Calculated properties

[r²SCAN] LuBa2Cu3O6 (lutetium barium copper oxide) (P4/mmm), +2.4% uniaxial deformation along [001], cell otherwise fixed: E_strained − E_unstrained = 2.509 meV/atom, tension-positive uniaxial stress = 2.640 GPa
[PET-OMat-S (machine-learned potential)] PbCdSSe (Pmm2) (remark: without LO-TO splitting): highest Γ-point phonon frequency = 211 cm⁻¹
[AM05] Bi3Sb (bismuth antimonide) (Pm): calculated energy band gap = 0.00 eV
[PBEsol] Cd5MgS5Se (P31m): wavenumber of the lowest-lying optical phonon at the Brillouin zone centre (negative if imaginary) = 42.76 cm⁻¹
[MACE-MPA-0 (machine-learned potential)] TaTiN2 (tantalum titanium nitride) (P-6): G_Hill = 109.8 GPa, VRH Young's modulus = 290.5 GPa, c11 = 416.7 GPa, c12 = 225.2 GPa, c13 = 164.0 GPa, c33 = 521.5 GPa
[HSE06] ScPb2SbO6 (P4/mmm), (100) biaxial strain, ε∥ = +3.6%, ε⊥ = 0: calculated minimum direct band gap = 3.243 eV
[PBE] CdB2ZrO6 (R-3): heat of formation = -2.47 eV atom⁻¹
[MACE-MPA-0+D3(BJ) (machine-learned potential)] anti-La2O3-type Mg3Sb2, -2.25% (0001) biaxial strain (remark: without LO-TO splitting): highest Γ-point phonon frequency = 264 cm⁻¹
[PET-OMat-S+D3(BJ) (machine-learned potential)] WSTe (R3m), +0.5% (0001) biaxial strain (remark: without LO-TO splitting): highest Γ-point phonon frequency = 396 cm⁻¹
[HSE06@PBE] Cd3ZnSe4 (cadmium zinc selenide) (Pm), uniaxial [100] strain of +0.8%: calculated minimum direct band gap = 1.467 eV
[PET-OMAD-S (machine-learned potential)] ZnCd2Se2Te (P3m1): cell volume per atom = 28.1 Å^3/atom
[LAK] L12 SnNi3: average Fermi velocity = 1.653 10⁵ m/s
[PBEsol] GeSiN2O (P21), -1% uniaxial strain along [010]: calculated energy band gap = 3.70 eV
[PBE] Al3GaO6 (aluminum gallium oxide) (Cm), +3% (010) biaxial strain (remark: without LO-TO splitting): highest Γ-point phonon frequency = 733 cm⁻¹
[PBEsol] VFe2Co intermetallic (P4/mmm), uniaxial [100] strain of -1.5% (remark: doubtful): mean density of states in a window of roughly ±0.2 eV centred on EF = 1.014 states/eV per atom, average Fermi velocity = 2.184 10⁵ m/s, spin polarisation in the vicinity of the Fermi level = -60.36 %, largest local spin magnetic moment μ_spin = 1.768 μ_B, E_strained − E_unstrained = 1.532 meV/atom, tension-positive uniaxial stress = -2.736 GPa
[PBEsol] W4MoN5 (tungsten molybdenum nitride) (P-6m2), -1% (0001) biaxial strain: cell volume per atom = 9.9 Å^3/atom
[PBEsol] Ti4SeS7, freestanding sheet, uniaxial strain of +0.75% parallel to the shortest primitive vector (remark: doubtful: the cells may differ in a second way, such as a distortion that only some of them made, so their differences needn't come from the stated change): E_strained − E_unstrained = -0.003 meV/atom, in-plane uniaxial stress (+ tensile, − compressive) = 0.486 N/m
[PBE] Ta2O5 (Cm), +0.8% uniaxial strain along [001]: longest Ta bond length in the first coordination shell = 2.291 Å, avg. transverse strain εT = -0.188 %
[PET-OMat-S+D3(BJ) (machine-learned potential)] rhombohedral Sb2Se3 (remark: without LO-TO splitting): highest Γ-point phonon frequency = 208 cm⁻¹ [experiment: Sb2Se3 (Pnma): highest zone-centre phonon = 213 cm⁻¹ (at 300 K, by Raman spectroscopy, on a single crystal)]
[optB88-vdW] GeSc4Te7 (P-3m1) (remark: without LO-TO splitting): highest Γ-point phonon frequency = 242 cm⁻¹
[PET-MAD-S 1.6+D3(BJ) (machine-learned potential)] zincblende GaSb (F-43m), -1% (001) biaxial strain: cell volume per atom = 28.1 Å^3/atom
[PBEsol] Al2PSb (P3m1), uniaxial [11-20] strain of -0.5% (remark: doubtful: the gap is so narrow that the bands may be inverted): conduction-band effective mass = 0.16 mₑ
[PBE] LaNi12Zn intermetallic (Fm-3c): heat of formation = -0.10 eV atom⁻¹
[BLYP] cubic SbNa3: heat of formation = -0.51 eV atom⁻¹ [experiment: SbNa3 (P63/mmc): formation enthalpy = -200 kJ/mol, or -0.53 eV/atom (298 K, thermochemical tables)]
[PBE] InGa3N4 (indium gallium nitride) (P3m1): cell volume per atom = 12.8 Å^3/atom
[PBE] Sn (Pm-3m): cell volume per atom = 29.5 Å^3/atom [experiment: Sn (I41/amd): volume = 27.06 Å³/atom (298 K, diffraction)]
[MACE-MPA-0 (machine-learned potential)] Ti2MnCN2 (P3m1): wavenumber of the lowest-lying optical phonon at the Brillouin zone centre (negative if imaginary) = 117.5 cm⁻¹
[PBEsol] ZnHg5Te6 (zinc mercury telluride) (P31m): cell volume per atom = 33.3 Å^3/atom
[r²SCAN] Ge5SiC2 (R3m): mean density of states in a window of roughly ±0.2 eV centred on EF = 0.092 states/eV per atom
[r²SCAN] LaCu4Al8 (I4/mmm): cell volume per atom = 15.5 Å^3/atom
[PET-OMAD-S (machine-learned potential)] perovskite BaSnO3: cell volume per atom = 14.0 Å^3/atom [experiment: volume = 13.87 Å³/atom (diffraction)]
[LDA] LaCo5 intermetallic (Cccm), -3.6% uniaxial deformation along [010], cell otherwise fixed: average nearest-neighbour interatomic distance = 2.392 Å, minimum distance from La to its nearest neighbors = 2.623 Å, longest La bond length in the first coordination shell = 3.121 Å